r2SCAN+rVV10 predicts that Cs2Gd2TeS3 (space group P3m1) has a mean atomic volume of 31.5 Å3/atom.

r2SCAN gives Ba3Lu2WO9 (space group P-3m1) a mean atomic volume of 15.0 Å3/atom.

r2SCAN+rVV10 predicts that K3Np2ZrS6 (space group C2/m) has a mean atomic volume of 25.4 Å3/atom.

In the lab, Li2LaTa2O7 (I4/mmm) shows a volume of 12.25 Å³/atom (diffraction). r2SCAN gives Li2LaTa2O7 (space group I4/mmm) a mean atomic volume of 12.0 Å3/atom.

r2SCAN+rVV10 predicts that In8SnBi6 (space group R-3) has a mean atomic volume of 31.3 Å3/atom.

r2SCAN gives LiCdPaS4 (space group Imma) a mean atomic volume of 23.9 Å3/atom.

r2SCAN predicts that Mo5Al22 (space group Fdd2) has a mean atomic volume of 15.2 Å3/atom.

r2SCAN gives Ba3ZnGa4 (space group Pmmn) a mean atomic volume of 29.9 Å3/atom.

r2SCAN predicts that Co4Au2Si7 (space group C2/m) has a mean atomic volume of 13.5 Å3/atom.

r2SCAN+rVV10 predicts that Cs2TlIrI6 (space group Fm-3m) has a mean atomic volume of 41.2 Å3/atom.

r2SCAN predicts that KTl2F3 (space group Immm) has a mean atomic volume of 20.6 Å3/atom.

r2SCAN gives Ca5PdPt2 (space group I4/mcm) a mean atomic volume of 25.8 Å3/atom.

r2SCAN gives AgZnIrF6 (space group P-31c) a mean atomic volume of 14.3 Å3/atom.

r2SCAN+rVV10 predicts that Sn2Bi2Po5 (space group P-3m1) has a mean atomic volume of 35.5 Å3/atom.

Measurements on C4H5ErN2O7S (P21/c) find a volume of 10.30 Å³/atom (293 K, diffraction). r2SCAN+rVV10 predicts that C4H5ErN2O7S (space group P2_1/c) has a mean atomic volume of 10.0 Å3/atom.

r2SCAN+rVV10 gives Tl3UPu3Se8 (space group R-3m) a mean atomic volume of 31.6 Å3/atom.

Experiment gives Na2Mn(SO4)2·4H2O (P21/c) a volume of 10.22 Å³/atom (293 K, diffraction). r2SCAN+U predicts that manganoblödite (Na2Mn(SO4)2·4H2O) has a mean atomic volume of 10.1 Å3/atom.

r2SCAN+U gives TlVF4 (space group P2_1/m) a mean atomic volume of 16.0 Å3/atom.

r2SCAN gives Ta2Ir2GaSb (space group I-42d) a mean atomic volume of 18.9 Å3/atom.

r2SCAN gives ScRhPdGa (space group I-4m2) a mean atomic volume of 15.3 Å3/atom.

r2SCAN predicts that BaSrBiInO6 (space group P4_2/nnm) has a mean atomic volume of 14.7 Å3/atom.

r2SCAN+rVV10 predicts that BiTeSe (space group C2/m) has a mean atomic volume of 32.9 Å3/atom.

r2SCAN gives CaPd2Bi2 (space group P21/m) a mean atomic volume of 24.8 Å3/atom.

r2SCAN gives PdPt (space group Pmmn) a mean atomic volume of 15.1 Å3/atom.

r2SCAN gives NbRhAl (space group P63/mmc) a mean atomic volume of 15.2 Å3/atom.

r2SCAN gives La2Co5Zn12 (space group R-3m) a mean atomic volume of 15.3 Å3/atom.

r2SCAN predicts that La10RuAl3 (space group P6_3/mmc) has a mean atomic volume of 31.7 Å3/atom.

r2SCAN+U gives CoP2O7 (space group P21/c) a mean atomic volume of 11.4 Å3/atom.

r2SCAN predicts that TiNiPdCu (space group I-4m2) has a mean atomic volume of 12.9 Å3/atom.

Measurements on K3GdAs2S8 (C2/c) find a volume of 27.30 Å³/atom (200 K, diffraction). r2SCAN+rVV10 gives K3GdAs2S8 (space group C2/c) a mean atomic volume of 26.8 Å3/atom.

r2SCAN+rVV10 gives Rb4CeY3Te8 (space group R-3m) a mean atomic volume of 37.5 Å3/atom.

r2SCAN predicts that Sr2SiO4 (space group P2_1/m) has a mean atomic volume of 14.8 Å3/atom.